Simulation summary

With rev-vdW-DF2, we obtain for SrBrI (P3m1) a modulus of rigidity (Hill average) of 6.55 GPa, a Hill Young's modulus EH of 16.83 GPa, a C11 of 29.39 GPa, a C12 of 8.62 GPa and a C13 of 8.16 GPa.
With PBE, we obtain for cubic antiperovskite Ca3NP a min. optical phonon freq. at Γ (imag. as negative) of 91.31 cm^-1.
Calculations on an ultrathin sheet of LiTa2S4 with PBEsol yield a work function Φ of 5.75 eV.
Calculations on CdCr2S4 thiospinel (+2.25% biaxial strain in the (001) plane) with PET-OMat-S (machine-learned potential) yield an E_strained − E_unstrained of 5.124 meV per atom and a half-trace of the in-plane stress tensor (compression negative) of 1.929 GPa.
With PBE0@PBE, we obtain for Hg2MgZnS4 (P3m1) (P3m1 order with 30% unlike pairs) a theoretical electronic band gap of 2.08 eV.
Calculations on AlSc3O6 (R3) (+3% uniaxial strain along [0001]) with PBE yield a theoretical electronic band gap of 4.31 eV.
As measured, unstrained SrNbO3 (Pnma) has a volume of 13.07 Å³/atom (diffraction). Calculations on cubic perovskite SrNbO3 (Pm-3m) (-2.25% biaxial strain in the (001) plane) with PBEsol yield an atomic volume of 12.6 Å^3/atom.
When ZnTe (P63mc) is measured, the band gap is 2.3 eV (nanostructure, micro-photoluminescence of single nanowires at room temperature). Calculations on wurtzite ZnTe (P63mc) with HSE06@PBE yield a theoretical lowest direct band-gap energy E_dir of 2.239 eV.